How well do first-principles methods describe filled skutterudite GdFe4P12?

### Lattice constant a
| source | value | notes |
|---|---|---|
| PBE+U | 7.793 Å | calculated |
| measured | 7.796 Å | filled skutterudite |
| measured | 7.795 Å | X-ray diffraction |

### Volume
| source | value | notes |
|---|---|---|
| PBE+U | 13.92 Å³/atom | calculated |
| DFT-r2SCAN | 13.77 Å³/atom | calculated |
| measured | 13.93 Å³/atom | diffraction |